Crystal  Symmetry  System  Theory  Remark  Result  experiment
HgGaAlO4  R3m  -  MACE-MPA-0 (machine-learned potential)  -  formation energy -1.8 eV per atom  -
Fe6AlAsN2  I-42m  (100) facet, 7.8-Å-thick slab  DFT (r2SCAN)  -  density of states within about 0.2 eV of the Fermi level 0.636 states/eV per atom; spin polarisation near the Fermi level -42.10 %; largest spin moment on one atom 2.342 μB  -
L12 TiRh3  -  neutral Ti-site vacancy, 32-atom simulation cell, Ti-rich chemical potentials  DFT-PBEsol  -  formation energy 5.1 eV  -
Hf3Ta2S6Se4  P3m1  -  PBE+D3(BJ)  -  density of states within about 0.4 eV of the Fermi level 0.291 states/eV per atom  -
WTi7N8  P-3m1  neutral O interstitial, 32-atom cell, from the pure elements  DFT (r2SCAN)  -  formation energy 1.1 eV  -
ordered Sn0.5Ge0.5O2  Pc  Al replacing Ge, site fraction 1/4  SCAN  -  net spin moment of the cell 1 μB; largest spin moment on one atom 0.459 μB  -
ordered Mg0.5Zn0.5O  Cm  Mn replacing Mg (site 1 of 2), site fraction 1/9  hybrid DFT (HSE06)  -  calculated widest gap near the Fermi level 2.546 eV; calculated gap between filled and empty levels 2.546 eV; net spin moment of the cell 5 μB; largest spin moment on one atom 4.499 μB  Mg0.5Zn0.5O (alloy): band gap 4.5 eV (film)
ordered In0.8Ga0.2P  Cm  Pb replacing In (site 4 of 4), site fraction 1/12  DFT (r2SCAN)  doubtful  net spin moment of the cell 0.377 μB; largest spin moment on one atom 0.056 μB  -
ordered Zr0.5Ti0.5S2  P21/m  (010) facet, 5.5-Å-thick slab  PET-OMAD-S (machine-learned potential)  -  surface energy 0.9 J/m²  -
Li3LaCSe  P3m1  (11-20) facet, 6.1-Å-thick slab  DFT-PBE  -  mean distance to the nearest neighbour 2.241 Å; distance between the film's outermost nuclei 5.878 Å; shortest distance between two atoms 2.051 Å  -
GaAlNAs  R3m  -  DFT (r2SCAN)  -  lattice constant a 3.590 Å; lattice constant c 17.82 Å; density 4.647 g/cm³; mean distance to the nearest neighbour 2.058 Å; shortest distance between two atoms 1.871 Å  -
Co2NiSi6  Immm  -  DFT-PBE  -  lattice constant a 3.794 Å; lattice constant b 5.384 Å; lattice constant c 11.39 Å  -
Ga2AlPAs2  P3m1  (11-20) facet, 5.9-Å-thick slab  PET-OMAD-S (machine-learned potential)  -  surface energy 0.8 J/m²  -
NaH2AlCO5  Imma  P substituting for O (site 2 of 3), 1 in 20  HSE06@PBE  -  calculated widest gap near the Fermi level 2.617 eV; calculated gap between filled and empty levels 1.710 eV; net spin moment of the cell 1 μB; largest spin moment on one atom 0.290 μB  -
Zr2Pt3S2Se8  P-3m1  Br substituting for S, 1 in 6  PBE+D3(BJ)  -  substitution energy 0.1 eV  -
MoVS3Se  P3m1  Nb replacing vanadium, site fraction 1/4  vdW-DF  doubtful: it includes the strain energy of another functional's geometry  substitution energy -0.3 eV  -
NaLi2C3  Imm2  -  DFT (r2SCAN)  -  electron effective mass 0.77 electron masses  -
ordered Mg0.125Cd0.375Zn0.5O  Cm  Cu replacing Zn (site 1 of 3), 12.5% Cu-doped  PW91  -  net spin moment of the cell 1 μB; largest spin moment on one atom 0.561 μB  -
ZrPCl  P3m1  neutral Zr interstitial, under +0.8% of biaxial strain in the (0001) plane, 27-atom cell  PBE+D3(BJ)  -  largest shift of a host atom 0.216 Å  -
NbPO5  P4/nmm  -  DFT (r2SCAN)  -  volume 12 Å³ per atom  NbPO5 (P4/n): volume 11.97 Å³/atom (diffraction)
CoB  Pnma  (100) facet, 10.2-Å-thick slab  DFT-PBEsol  -  density of states at the Fermi level 0.433 states/eV per atom  -
ordered ZnS0.75Se0.25  Cm  (010) facet, 9.6-Å-thick slab  Stillinger-Weber (force field)  -  surface energy 1.1 J/m²  -
Ti3VWSi3  P6322  -  DFT (r2SCAN)  -  energy of mixing from Ti3V2Si3 and Ti3W2Si3 in the P63/mcm structure -17.02 meV/atom  -
YTaO4  P21  (100) facet, 5.1-Å-thick slab  HSE06@PBE  -  electron affinity 3.2 eV  -
ordered K0.5Li0.5AuS  Amm2  (010) facet, 5.9-Å-thick slab  DFT-PBEsol  doubtful: the cells may differ in a second way, such as a distortion that only some of them made, so their differences needn't come from the stated change  electron affinity 2.8 eV  -
MgTaNbO6  P-421m  (100) facet, 9.5-Å-thick slab  WC  doubtful: it includes the strain energy of another functional's geometry  surface energy 1.2 J/m²  -
In3Se2S  Cm  sheet, 1-layer  r2SCAN+D3(BJ)  -  formation energy -0.6 eV per atom  -
Li2VAlO4  Pmmn  (100) facet, 8.1-Å-thick slab  CHGNet 0.3.0 (machine-learned potential)  -  surface energy 0.4 J/m²  -
C40 TaGe2  -  -  DFT-PBEsol  -  lattice constant a 4.944 Å; lattice constant c 6.739 Å; density 11.39 g/cm³; mean distance to the nearest neighbour 2.655 Å; shortest distance between two atoms 2.649 Å  a = 4.96, c = 6.75 Å (C40), density 11.392 g/cm³ (CrSi2 type, X-ray density)
ordered Ge0.5Si0.5O2  Cmmm  (010) facet, 9.2-Å-thick slab  HSE06@PBE  -  calculated smallest direct gap 4.061 eV  -
Fe2RhCo  Cmcm  (001) facet, 8.3-Å-thick slab  DFT-PBE  -  magnetic moment 2.2 μB per atom  -
trigonal Se  P3221  -  r2SCAN+D3(BJ)  doubtful: it relaxed to a cell whose proportions differ from the given one's by over 8%  electron effective mass 0.22 electron masses  -